DFT results

At the GGA-PBEsol level, Cd3ZnS2Te2 (P3m1) (at 6 GPa) (remark: doubtful: the gap is so narrow that the bands may be crossed or inverted) shows a calculated band gap of 0.12 eV.
According to LDA, SnGeO4 (Cmmm) has a calculated smallest direct gap of 1.207 eV.
According to r²SCAN, the indium carbide In2C3 (C2/m, no. 12) has a density of states within about 0.2 eV of the Fermi level of 0.089 states/eV per atom.
At the PBE0 level, CsAgLi2Sn2S4 (Cm, no. 8) shows a calculated band gap of 2.82 eV.
In the lab, unstrained LuTaO4 (M'-type fergusonite, P2/a, P2/c) shows an electronic permittivity of 4.18 (ceramic, 300 K, infrared reflectivity fit). According to r²SCAN, fergusonite LuTaO4 (C2/c, no. 15) (under biaxial strain of -2.4% in the (001) plane) has a lowest optical phonon at the zone centre (negative if imaginary) of 115.1 cm⁻¹, a mean electronic relative permittivity of 4.478 and a long-wavelength refractive index (mean over directions) of 2.116.
According to PET-MAD-S 1.6 (machine-learned potential), the lithium aluminum selenide LiAlSe2 (P-3m1, no. 164) has an energy of formation of -1.18 eV/atom.
According to PET-OMAD-S (machine-learned potential), Ag2ZnSnS4 (I-4) (at 8 GPa) (remark: without LO-TO splitting) has a top optical phonon of 384 cm-1.
According to LDA, the cesium rubidium palladium telluride Cs3RbPd2Te4 (C2, no. 5) (pressurized to 4 GPa) has a calculated band gap of 0.52 eV.
At the SevenNet-0 (machine-learned potential) level, TiNi2 intermetallic (Cmcm, no. 63) (remark: without LO-TO splitting) shows a top optical phonon of 275 cm-1.
According to optB88-vdW, Zr2PtS3Se3 (P3m1) has a hole mass (harmonic mean over directions) of 0.876 m_e.
At the PET-OMat-S+D3(BJ) (machine-learned potential) level, the magnesium mercury zinc selenide Mg2HgZn2Se5 (R3m, no. 160) (+3% uniaxial deformation along [11-20], cell otherwise fixed) shows an energy relative to the unstrained cell of 5.525 meV/atom and a uniaxial stress, positive in tension of 2.276 GPa.
According to r²SCAN, Be2Cd3STe4 (Imm2, no. 44) has a calculated smallest direct gap of 1.463 eV.